Calculated properties

compound  space group  functional  cell volume per atom [Å³ per atom]  observed
PbBi6Te10  R-3m  r2SCAN+rVV10  34.9  volume = 33.75 Å³/atom (diffraction)
FeNi3B2  Fmm2  r2SCAN  8.7  -
caesium hexafluoronickelate(IV)  Fm-3m  PBE  21.0  -
CoRhAs  Pnma  PBE  13.2  volume = 12.99 Å³/atom (diffraction)
Al2GaP3  P3m1  r2SCANh  20.4  -
CdLa2O2Se2  P42/nmc  PBE  22.6  -
AgKSe  P4/nmm  r2SCAN  26.0  volume = 25.84 Å³/atom (diffraction)
Os4LaB4  P42/n  r2SCAN  12.9  -
NaTaS2  P63/mmc  r2SCAN  17.6  -
Nb3In2S6  R32  r2SCAN+rVV10  21.5  -
LaBa4Li12  Pmm2  r2SCAN  33.4  -
LuAgTe2  P3m1  HSE06  31.3  -
CrTlCs2Cl6  Fm-3m  PBE  32.4  -
MnNiNaO4  P-1  r2SCAN+rVV10  11.0  -
MgMn(HF2)2F2  P21/c  r2SCAN+U  11.8  -
Tl2CaAs2  R-3m  r2SCAN+rVV10  28.0  -